Computed values

Compound, Symmetry, System, experiment, Functional, Remark, Calculated band gap [eV]
alpha-lead(II) oxide, P4/nmm, "+2% uniaxial deformation along [110], cell otherwise fixed", "unstrained PbO (tetragonal alpha-PbO (litharge), P4/nmm): band gap = 1.8 eV (single crystal, reflectivity)", hybrid DFT (HSE06), -, 2.0
V8N, P42/mnm, -, -, hybrid DFT (HSE06), -, 0.0
MgInF5, Immm, -, -, v2-sregTM, -, 4.1
defect chalcopyrite CdAl2Se4, I-4, +0.8% biaxial strain in the (001) plane, "unstrained CdAl2Se4 (I-4): band gap = 3.08 eV (13 K, optical energy gap)", DFT (r2SCAN), -, 2.6
Pt3PdCo4, P4mm, -, -, hybrid DFT (HSE06), -, 0.0
SbGa3Se6, P21/m, -, -, evGW@r2SCAN, -, 1.7
WHfS3Se, R3m, with the lattice vectors of TiWS3Se, -, DFT (r2SCAN), -, 0.0
AgRb2Br7, I4/mmm, -, -, evGW0@PBEsol, -, 1.9
C34H54Se2, P-1, -, -, HSE06+D3, -, 3.5
Co12Mo2WTa, P-6m2, (0001) plane strained biaxially by +2%, -, DFT-PBEsol, -, 0.0
SiC, P-3m1, -, SiC (phase not stated): band gap = 3.26 eV, GW (G0W0@r2SCAN), doubtful, 2.2
Zn2KCsP2, P-3m1, -, -, hybrid DFT (HSE06), -, 1.4
Rh2NpGe2, I4/mmm, under uniaxial strain of +4.5% in the [001] direction, -, hybrid DFT (HSE06), -, 0.0
CaO2 (calcium peroxide), I4/mmm, at 8 gigapascals, -, hybrid DFT (HSE06), -, 4.8
W5Nb4, I4/mmm, -, -, DFT-PBEsol, -, 0.0
α-cristobalite germanium dioxide, P41212, under uniaxial strain of +1% in the [100] direction, "unstrained GeO2 (rutile, P42/mnm): band gap = 4.68 eV (10 K, optical absorption)", WC, -, 3.5
Sn2VSSe5, P3m1, with the lattice vectors of TaSn2SSe5, -, rev-vdW-DF2, -, 0.0
orthorhombic bismuth selenide, -, "+1.5% uniaxial deformation along [010], cell otherwise fixed", "unstrained Bi2Se3 (tetradymite, R-3m): band gap = 0.27 eV (298 K)", r2SCAN0, -, 2.3
AlNaS2, R3m, -, -, DFT-PBEsol, -, 2.4
Fe3NiO6, Cmmm, under uniaxial strain of -4.5% in the [001] direction, -, AM05, -, 0.0
NiPdTi2Si4, Pm, under uniaxial strain of -3.6% in the [010] direction, -, DFT (r2SCAN), -, 0.0
WHf2S2Se4, P3m1, -, -, hybrid DFT (HSE06), -, 0.0
L12 trinickel silicide, -, shear strain of +3.6% between the [110] and [001] directions, "unstrained Ni3Si (Pm-3m): band gap = 0 eV (metallic, no gap)", hybrid DFT (HSE06), -, 0.0
Ni3Co4Pt, Pmm2, -, -, hybrid DFT (HSE06), -, 0.0